LaAgBi2 (P4/nmm): theory against experiment

### Lattice constant c
| source | value | notes |
|---|---|---|
| DFT-r2SCAN | 11.01 Å | calculated |
| lab | 10.62 Å | tetragonal layered, CaMnBi2-type, powder X-ray diffraction |

### Lattice constant a
| source | value | notes |
|---|---|---|
| DFT-r2SCAN | 4.562 Å | calculated |
| lab | 4.582 Å | tetragonal layered, CaMnBi2-type, powder X-ray diffraction |